First-principles data

Tl₅CsO₈ (C2/m) by r2SCAN shifted to the HSE06 gap → refractive index at 589 nm (at 51° from a) 2.63, refractive index at 589 nm (along b) 2.64, refractive index at 589 nm (at 37° from c) 2.68
BiInNi₂Ti₂ (I-42d) by r2SCAN shifted to the HSE06 gap + spin-orbit coupling → refractive index at 589 nm (across c) 4.52, refractive index at 589 nm (along c) 4.36
BiPbFr (Imm2) by r2SCAN+rVV10 shifted to the HSE06 gap → refractive index at 589 nm (along a) 5.62, refractive index at 589 nm (along b) 3.90, refractive index at 589 nm (along c) 4.78
TiMn₇Ca₄Sr₄O₂₄ (Cm) by r2SCAN+U shifted to the HSE06 gap → refractive index at 589 nm (along b) 2.85, refractive index at 589 nm (nearly perpendicular to the bc plane) 2.88, refractive index at 589 nm (at 8° from c) 2.90
Li2SrUTe4 (P2/m) by r2SCAN+rVV10 shifted to the HSE06 gap → refractive index at 589 nm (at 52° from c) 2.84, refractive index at 589 nm (along b) 3.01, refractive index at 589 nm (at 32° from a) 3.12
C12H12Br2CuN2O3 (P-1) by r2SCAN+rVV10 shifted to the HSE06 gap → refractive index at 589 nm (at 20° from a) 1.58, refractive index at 589 nm (at 50° from c) 1.86, refractive index at 589 nm (at 29° from b) 2.01
TiCrSbO₆ (P4₂nm) by r2SCAN+U shifted to the HSE06 gap → refractive index at 589 nm (across c) 2.19, refractive index at 589 nm (along c) 2.34
C10H24Cl3CuN (P-1) by r2SCAN+rVV10 shifted to the HSE06 gap → refractive index at 589 nm (at 20° from a) 1.60, refractive index at 589 nm (at 37° from c) 1.69, refractive index at 589 nm (at 50° from b) 1.74
CuFrH₄ (C2/m) by r2SCAN shifted to the HSE06 gap → refractive index at 589 nm (along b) 1.82, refractive index at 589 nm (at 3° from a) 1.82, refractive index at 589 nm (nearly perpendicular to the ab plane) 1.86
Sb₃AsS₆ (Cmc2₁) by r2SCAN+rVV10 shifted to the HSE06 gap → refractive index at 589 nm (along a) 3.30, refractive index at 589 nm (along b) 3.60, refractive index at 589 nm (along c) 3.45
AgGdBaSe₂S (Cmcm) by r2SCAN+rVV10 shifted to the HSE06 gap → refractive index at 589 nm (along a) 2.77, refractive index at 589 nm (along b) 2.70, refractive index at 589 nm (along c) 2.73
CdCuRbO₂ (P2/c) by r2SCAN shifted to the HSE06 gap → refractive index at 589 nm (nearly perpendicular to the bc plane) 1.96, refractive index at 589 nm (along b) 2.05, refractive index at 589 nm (at 4° from c) 2.18
Nb₂CaSr₃O₉ (P2₁/c) by r2SCAN shifted to the HSE06 gap → refractive index at 589 nm (at 9° from a) 2.04, refractive index at 589 nm (along b) 2.08, refractive index at 589 nm (nearly perpendicular to the ab plane) 2.08
LaMgAuTe3 (P21/m) by r2SCAN+rVV10 shifted to the HSE06 gap → refractive index at 589 nm (nearly perpendicular to the bc plane) 3.80, refractive index at 589 nm (along b) 4.04, refractive index at 589 nm (at 3° from c) 4.09
defect chalcopyrite cadmium thiogallate (I-4) by r2SCAN shifted to the HSE06 gap → refractive index at 589 nm (across c) 2.42, refractive index at 589 nm (along c) 2.40; vs observed: refractive index = 2.3 (in the basal plane), refractive index = 2.3 (single crystal, at 500 nm, in the basal plane)
Mg₂SiTe₄ (Pnma) by r2SCAN+rVV10 shifted to the HSE06 gap → refractive index at 589 nm (along a) 3.04, refractive index at 589 nm (along b) 2.99, refractive index at 589 nm (along c) 3.17